First-principles data

optB88-vdW run on InN (F-43m) finished: heat of formation = -0.18 eV per atom; vs observed: InN (P63mc): formation enthalpy -4.2 kcal/mol (298 K)
LDA run on trigonal GeBi3SbTe7 (P3m1) finished: calculated bandgap energy = 0.29 eV
rSCAN run on cubic GaBi (Fm-3m) finished: average volume per atom = 26.3 Å³ per atom
rigid-ion Morse (force field) run on trigonal ZnMg2O3 (P-3m1), biaxially strained by +2.4% in the (0001) plane finished: elastic strain energy = 11.41 meV per atom, mean in-plane normal stress in the tension-positive convention = 7.814 GPa
PBEsol run on Na2PdC2 (P-3m1), at 2.5 GPa finished: calculated minimum direct band gap = 0.797 eV; vs observed: Na2PdC2 (P-3m1) at ambient pressure: smallest direct gap 2.09 eV (powder, diffuse reflectance)
PBEsol run on hexagonal WScC2 (P6_3/mmc) finished: heat of formation = -0.45 eV per atom
PBEsol run on trigonal Ba2SiNbS6 (P-3m1) finished: N(E) within ~0.2 eV of EF = 0.326 states/eV per atom
PET-OMAD-S+D3(BJ) (machine-learned potential) run on tetragonal BiSnSbTe4 (I-4m2) finished: average volume per atom = 31.7 Å³ per atom
SevenNet-l3i5+D3(BJ) (machine-learned potential) run on trigonal PbSi5C6 (P3m1) finished: bulk elastic modulus = 201 GPa
LAK run on alpha-tin(II) selenide, ε_[100] = +1.5%, uniaxial (remark: doubtful: the k-points may have missed a band edge, or a crossing of bands) finished: conduction-band effective mass = 0.23 m_e
HSE03 run on monoclinic VTaSe5 (Pm), biaxially strained by -1% in the (001) plane finished: calculated bandgap energy = 0.59 eV
PBEsol run on trigonal Cd2CaP2 (P-3m1), biaxially strained by -1% in the (0001) plane finished: average volume per atom = 21.4 Å³ per atom; vs observed: unstrained Cd2CaP2 (P-3m1): volume 22.28 Å³/atom (diffraction)
PBE+U run on Eu2SiO4 (P21/c) finished: lattice constant a = 5.758 Å, lattice parameter b = 7.172 Å, c-axis lattice parameter = 11.10 Å, β (conventional cell) = 117.6 degrees; vs observed: a = 5.651 Å (X-ray diffraction by Felsche, on the paper's own axes)
PBEsol run on trigonal AlIn2N2Sb (P3m1) finished: heat of formation = -0.34 eV per atom
rev-vdW-DF2 run on orthorhombic Ge2SSe (Pmc2_1), biaxially strained by +1.5% in the (001) plane finished: lattice constant a = 3.843 Å, lattice parameter b = 4.417 Å, c-axis lattice parameter = 10.71 Å, density ρ = 4.683 g/cm³, mean nearest-neighbour distance = 2.492 Å, smallest first-neighbour distance of sulfur = 2.432 Å
r2SCAN run on orthorhombic PtIrW2 (Pmm2) finished: calculated bandgap energy = 0.00 eV
r2SCAN run on rhombohedral RuMo (R-3m) finished: calculated bandgap energy = 0.00 eV; vs observed: Mo0.5Ru0.5 (alloy): band gap 0 eV (a metal, no gap)
PBEsol run on orthorhombic PbIn2P2 (Cmcm) finished: average volume per atom = 24.3 Å³ per atom
LDA run on orthorhombic MoTiSi4 (Amm2), biaxially strained by +2.4% in the (100) plane finished: N(E) within ~0.2 eV of EF = 0.594 states/eV per atom
PBEsol run on tetragonal Sn3Pb2BaO9 (P4/mmm), ε_[110] = +3%, uniaxial (remark: doubtful) finished: hole effective mass (harmonic mean over directions) = 1.374 m_e
r2SCAN run on cubic NbVLi2O6 (Fm-3m) finished: lattice constant a = 7.620 Å, density ρ = 3.810 g/cm³, mean nearest-neighbour distance = 2.031 Å
PBE run on cubic perovskite potassium trifluoromagnesate (Pm-3m), biaxially strained by +3.6% in the (001) plane finished: density ρ = 2.871 g/cm³, mean nearest-neighbour distance = 2.208 Å, smallest first-neighbour distance of magnesium = 1.982 Å, distance from magnesium to the furthest atom in its first coordination sphere = 2.096 Å, lattice strain Δd/d0 of the (001) planes = -2.040 %; vs observed: unstrained KMgF3 (Pm-3m): density 3.2 g/cm³
PBE run on orthorhombic SnGe2SiO8 (Cmm2), biaxially strained by -2% in the (001) plane finished: average volume per atom = 9.7 Å³ per atom
PBEsol0 run on HfSnS2Se2 (P3m1), -1.5% biaxial strain in the (0001) plane finished: calculated minimum direct band gap = 2.693 eV
PBEsol run on orthorhombic ZnNiCa (Imma), P = 3 GPa finished: lattice constant a = 5.225 Å, lattice parameter b = 5.249 Å, c-axis lattice parameter = 7.060 Å, density ρ = 5.631 g/cm³, mean nearest-neighbour distance = 2.673 Å, mean Ca-site bond distance (CN = 16) = 3.057 Å
PBEsol run on rhombohedral AlInO3 (R32) (remark: doubtful) finished: hole effective mass (harmonic mean over directions) = 1.797 m_e
PBE run on tetragonal Zn3Mn (P4/mmm), biaxially strained by +2.25% in the (100) plane finished: net magnetization = 0.00 μ_B/atom
PET-OMAD-S (machine-learned potential) run on monoclinic Zn4Te3S (Cc), P1 ordering, 42% unlike pairs finished: bulk elastic modulus = 53 GPa
PBE run on SrCaTi2O6 (Imm2) finished: heat of formation = -3.14 eV per atom
r2SCAN run on monoclinic Cd3CoO4 (Pm) finished: net magnetization = 0.00 μ_B/atom
PBE run on GeInSbTe4, sheet, on the lattice of GeBiSbTe4 (remark: doubtful) finished: electron affinity (EA) = 4.86 eV
PBEsol+D3(BJ) run on K2LiBiCl6 (P4/mmm) finished: hole effective mass (harmonic mean over directions) = 0.218 m_e